Calculated properties

LaHf6N9 (P-31m) was studied in GGA-PBEsol, where its bulk elastic modulus equals 159 GPa.
MoSi2O7 (Cm) was studied in r²SCAN+U, where its computed bandgap equals 4.06 eV.
A neutral V vacancy in VS (P63/mmc) was studied in r²SCAN, where its vacancy-induced change in total magnetic moment equals 1.55 μ_B.
Mn2TiN3 (P4/mmm) was studied in r²SCAN, where its largest atomic magnetic moment equals 3.45 μ_B, its magnetic polarization J equals 0.00 T, its abs((N_↑ − N_↓)/(N_↑ + N_↓)) at E_F equals 0.00 % and its energy of the lowest non-ferromagnetic order relative to the ferromagnetic state equals -70 meV per magnetic atom.
Within r²SCAN, CaPd2Zn4 (P4_2/mnm) is found to have a formation energy from the elements of -0.51 eV atom⁻¹.
Within band alignment (HSE06, as a correction to r²SCAN+rVV10), the (0001) surface of BiTiSbO6 (P312) (against: CdTe) is found to have a ΔE_c relative to CdTe (HSE06, most stable surface) of 1.61 eV, a hole barrier height Φ_h from CdTe (HSE06, most stable facet) of -0.09 eV and a HSE06 limiting barrier height for carriers from CdTe of -0.09 eV.
Within r²SCAN+rVV10, CdZnSi2As4 (I-4) is found to have a total magnetic moment per atom of 0.00 μB/atom.
Within r²SCAN, NiPt2Te3 (C2/m) is found to have a bulk elastic modulus of 40 GPa.
Within r²SCAN, MnAu3Sn4 (Cmce) is found to have a largest atomic magnetic moment of 3.76 μ_B, a magnetic polarization J of 0.00 T, an abs((N_↑ − N_↓)/(N_↑ + N_↓)) at E_F of 0.00 % and an energy of the lowest non-ferromagnetic order relative to the ferromagnetic state of -19 meV per magnetic atom.
Within r²SCAN+U, Na9Ni5Sn5O19 (P1) is found to have a bulk elastic modulus of 115 GPa.
Within r²SCAN+rVV10, AcTaO4 (P2/c) is found to have a bulk elastic modulus of 144 GPa.
CdI2-type MnI2 was studied in r²SCAN+rVV10, where its computed direct band gap equals 2.53 eV. Measurements on MnI2 (P-3m1) find a band gap of 4.4 eV (film, 1 layer, scanning tunnelling microscopy and spectroscopy).
Ba4Mn4(P2NO6)(P2O7)3 (P1) was studied in r²SCAN+U, where its D_calc equals 4.17 g/cm^3.
The (001) surface of NaLa3Ga4 (Pmmn) was studied in r²SCAN+rVV10, where its vacuum work function equals 2.88 eV.
Mn2NiSn (F-43m) was studied in r²SCAN, where its total magnetic moment per atom equals 0.08 μB/atom. In the lab, Mn2NiSn (alloy, Fm-3m) shows a saturation moment per atom of 0.7 μB (3 K, SQUID M(H) extrapolated from 7 T to zero field).
Na3CuTa3NbO12 (R3) was studied in r²SCAN, where its bulk elastic modulus equals 157 GPa.
Within SCAN, Sr4Ru7P8 (P4_2/mmc) is found to have a total magnetic moment per atom of 0.00 μB/atom.
Within r²SCAN+rVV10, Na3CdOF3 (P4/mmm) is found to have a D_calc of 4.32 g/cm^3, an energy relative to competing phases of 44 meV per atom and an atomisation energy per atom of 3.80 eV atom⁻¹.
InGa15N16 (I-43m) was studied in r²SCAN, where its cell volume per atom equals 11.6 A^3/atom.
Within r²SCAN+U, LiMg3Ti7PO16 (P1) is found to have a largest atomic magnetic moment of 1.04 μ_B, a magnetic polarization J of 0.00 T and an energy of the lowest non-ferromagnetic order relative to the ferromagnetic state of -9 meV per magnetic atom.
Within RPBE, the (001) surface of MgNi8Zn11Ge4 (Imm2) (remark: on the Ni2Zn side of (001), C nearest to Ni, O to Mg) is found to have a dissociative adsorption barrier of gas-phase CO2 (RPBE) of 0.54 eV.
SrCdB2O5 (C2/c) was studied in r²SCAN, where its electronic contribution to the dielectric constant equals 3.10, its lowest Γ-point optical vibrational wavenumber equals 66 cm⁻¹ and its highest Γ-point phonon frequency including LO–TO splitting equals 1448 cm⁻¹.
Within r²SCAN, quasi-harmonic to first order, RbCu2Ga3O6 (R-3m) is found to have a mean linear thermal expansion coefficient at 300 K from r2SCAN of 8.9 ppm/°C, an average linear thermal expansion coefficient from 300 to 1000 K calculated with r2SCAN of 10.4 ppm/°C, a Grüneisen γ (300 K, r²SCAN) of 1.37, a thermal pressure coefficient αK_T at 300 K calculated with r²SCAN of 3.88 MPa/K, a coefficient of thermal expansion α_a in the a direction at 300 K calculated with r2SCAN of 9.2 ppm/°C and a r2SCAN b-axis CTE at 300 K of 9.2 ppm/°C.
MoB2O6 (P2_1) was studied in r²SCAN+U+rVV10, where its computed bandgap equals 2.90 eV.